Computed values

## zircon GeO4Th
PBEsol results
remark: without LO-TO splitting
highest zone-center phonon frequency: 804 cm-1

## CuPt-ordered GaP0.5As0.5 [R3m, #160], -1.5% biaxial strain in the (11-20) plane
PET-OMat-S (machine-learned potential) results
remark: without LO-TO splitting
highest zone-center phonon frequency: 348 cm-1

## ordered Sn0.25Si0.75 [P3m1, #156], +1.6% uniaxial strain along [11-20], other dimensions held
LDA results
remark: without LO-TO splitting
highest zone-center phonon frequency: 456 cm-1

## Sb2Te3, two-dimensional structure
PBE+D4 results
remark: without LO-TO splitting
highest zone-center phonon frequency: 181 cm-1

## ordered Si0.5Ge0.5 [P6_3mc, #186], -1.5% biaxial strain in the (11-20) plane
PET-OMAD-S (machine-learned potential) results
remark: without LO-TO splitting
highest zone-center phonon frequency: 488 cm-1
observed: Si0.5Ge0.5 (diamond-type random alloy, Fd-3m): highest zone-centre phonon = 490 cm⁻¹ (film, 300 K, Raman scattering)

## L12 AuCu3 [Pm-3m], +3% uniaxial strain along [001], other dimensions held
PBEsol results
remark: without LO-TO splitting
highest zone-center phonon frequency: 211 cm-1

## Ge3Hf3N8 [R-3m, #166]
SevenNet-l3i5 (machine-learned potential) results
remark: without LO-TO splitting
highest zone-center phonon frequency: 714 cm-1

## ordered W0.5Mo0.5Se2, two-dimensional structure, +3% biaxial strain in its plane
r2SCAN results
remark: without LO-TO splitting
highest zone-center phonon frequency: 330 cm-1

## full-Heusler NbFe2Al [Fm-3m], -0.75% biaxial strain in the (001) plane
PBE results
remark: without LO-TO splitting
highest zone-center phonon frequency: 342 cm-1

## WSSe [Pm]
r2SCAN+D3(BJ)-ATM results
remark: without LO-TO splitting
highest zone-center phonon frequency: 425 cm-1
observed: WSSe (P3m1): highest zone-centre phonon = 422 cm⁻¹ (film, 1 layer, 10 K, Raman)

## CaCl2 [Fm-3m, #225]
AM05 results
remark: without LO-TO splitting
highest zone-center phonon frequency: 188 cm-1

## half-Heusler CoSbTi, +2.4% uniaxial strain along [110]
r2SCAN results
remark: without LO-TO splitting
highest zone-center phonon frequency: 260 cm-1
observed: unstrained CoSbTi (half-Heusler, F-43m): highest zone-centre phonon = 264 cm⁻¹ (300 K, Raman spectroscopy)